DFT results

DFT (PBEsol) predicts that ilmenite-type NiMnO3 (-2.4% (11-20) biaxial strain) has a volume of 8.8 Å³ per atom.
HSE06+D3(BJ)-ATM predicts that MgNa2C2O6 (R-3, #148) has a calculated smallest direct gap of 6.534 eV.
DFT (r2SCAN) predicts that In3GaSbBi3 (Pmm2, #25) has a calculated band gap of 0.00 eV.
DFT (r2SCAN) predicts that KCdSb (P4/nmm) (-2% biaxial strain in the (001) plane) has an energy relative to the unstrained cell of 5.130 meV/atom and a mean in-plane stress, positive in tension of -1.229 GPa.
As measured, CdTe (P63mc) has a band gap of 1.47 eV (film, UV-Vis absorption). hybrid DFT (HSE06) gives wurtzite CdTe (P63mc) a calculated band gap of 1.64 eV.
Measurements on SiC (R3m) find a volume of 10.35 Å³/atom (diffraction). EDIP (force field) gives silicon carbide (SiC) (P3m1, #156) a volume of 10.4 Å³ per atom.
DFT (r2SCAN) predicts that Sn3Cu8Ni (I-4m2, #119) has a density of states within about 0.4 eV of the Fermi level of 0.246 states/eV per atom.
DFT-LDA predicts that TlCsF3 (Fm-3m, #225) (-2% (001) biaxial strain) has a volume of 19.7 Å³ per atom.
revPBE gives Ta2Nb2C2TeS (Pmm2) (+3% uniaxial strain along [010]) a density of states within about 0.2 eV of the Fermi level of 0.304 states/eV per atom, an energy relative to the unstrained cell of 11.11 meV/atom and a uniaxial stress, positive in tension of 7.941 GPa.
DFT (PBEsol) predicts that Pb2HfTiO6 (Pmm2) (+0.8% biaxial strain in the (001) plane) has a volume of 13.5 Å³ per atom.
When ZnAl2Se4 (Fd-3m) is measured, the density is 4.84 g/cm³ (spinel, high-pressure phase, made at 4.5 GPa and 400 C, X-ray density) and a = 10.61 Å (diffraction). DFT (PBE) predicts that ZnAl2Se4 (Fd-3m) has a density of 4.729 g/cm³, a mean distance to the nearest neighbour of 2.515 Å, a lattice constant a of 10.69 Å and a mean distance from the Zn site to its 4 nearest neighbours of 2.490 Å.
rSCAN predicts that Sn4CuAu3 (P-3m1) (+2% biaxial strain in the (0001) plane) has a volume of 22.4 Å³ per atom.
MACE-MPA-0 (machine-learned potential) predicts that Mo5W (P4/mmm, #123) (uniaxial [001] strain of -2.4%) has a volume of 15.6 Å³ per atom.
DFT (r2SCAN) gives a 2D form of MoTe4Br a calculated band gap of 1.27 eV.
r²SCAN+rVV10 predicts that LiH2N (I-4) (at 2 GPa) has a mean electron effective mass of 0.56 electron masses.
MACE-MPA-0 (machine-learned potential) gives CaCoNiP2 (I-4m2) a bulk modulus of 99 GPa.
DFT (PBEsol) predicts that Pt3AlAgO8 (R3m, #160) (+2% (0001) biaxial strain) (remark: doubtful) has a hole mass (harmonic mean over directions) of 4.707 m_e.
HSE06@PBE gives CdBeSi2P4 (I-4, #82) a calculated band gap of 2.07 eV.
PET-MAD-S 1.6 (machine-learned potential) predicts that ordered In0.2Sc0.8N (I4/m, #87) has a lowest optical phonon at the zone centre (negative if imaginary) of 173.7 cm⁻¹.
DFT (r2SCAN) gives HfZr2O6 (I4/mmm, #139) (at 6 GPa) a lattice constant a of 3.561 Å, a lattice constant c of 15.11 Å, a density of 7.922 g/cm³, a mean distance to the nearest neighbour of 2.177 Å, a shortest distance from Zr to its first shell of neighbours of 2.184 Å and a longest distance from Zr to its first shell of neighbours of 2.186 Å.
DFT (PBE) gives Co2Cu2InTl (P-6m2) a density of 10.35 g/cm³, a mean distance to the nearest neighbour of 2.548 Å, a lattice constant a of 4.426 Å, a lattice constant c of 5.338 Å and a mean distance from the Tl site to its 11 nearest neighbours of 2.772 Å.
PBE+D3(BJ) predicts that V2ZrSSe5 (P3m1, #156) has a volume of 20.2 Å³ per atom.
rev-vdW-DF2 gives MoSeTe (P6_3mc, #186) a mean electron effective mass of 0.60 electron masses.
As measured, Al3Lu (Pm-3m) has a = 4.186 Å. DFT (PBE) predicts that L12 Al3Lu has a density of 5.769 g/cm³, a mean distance to the nearest neighbour of 2.964 Å, a lattice constant a of 4.192 Å and a mean distance from the Lu site to its 12 nearest neighbours of 2.964 Å.
MEAM (force field) gives Co2FeMn (Cmm2, #35) a shear modulus (Hill average) of 55.70 GPa and a Young's modulus (Hill average) of 151.9 GPa.
DFT (PBEsol) predicts that orthorhombic magnesium germanium nitride (-1.5% (001) biaxial strain) (remark: doubtful) has an energy relative to the unstrained cell of 5.934 meV/atom.
DFT-LDA gives Zn3Cd2S3Se2 (R3m, #160) (+0.8% (0001) biaxial strain) a volume of 22.2 Å³ per atom.
r²SCAN+rVV10 gives SnIn2Ag3Au3 (P3m1, #156) (remark: doubtful: it includes the strain energy of another functional's geometry) a formation energy of -0.02 eV per atom.
DFT (PBEsol) predicts that KLaHf2Se6 (P4/mmm) has a formation energy of -1.34 eV per atom.
Measurements on unstrained AgInS2 (I-42d) find a volume of 24.16 Å³/atom (diffraction). DFT (PBEsol) predicts that chalcopyrite silver indium sulfide (I-42d, #122) (-2% (110) biaxial strain) has a volume of 23.4 Å³ per atom.
When SrF2 (Fm-3m) at ambient pressure is measured, the volume is 15.54 Å³/atom (diffraction). PET-MAD-S 1.6 (machine-learned potential) gives fluorite-type strontium fluoride (at 2 GPa) a volume of 15.8 Å³ per atom.
rSCAN gives Pb4SiIBr3 (P-43m, #215) (cell parameters taken from Ca4SiIBr3) (remark: doubtful) a density of states within about 0.2 eV of the Fermi level of 0.279 states/eV per atom.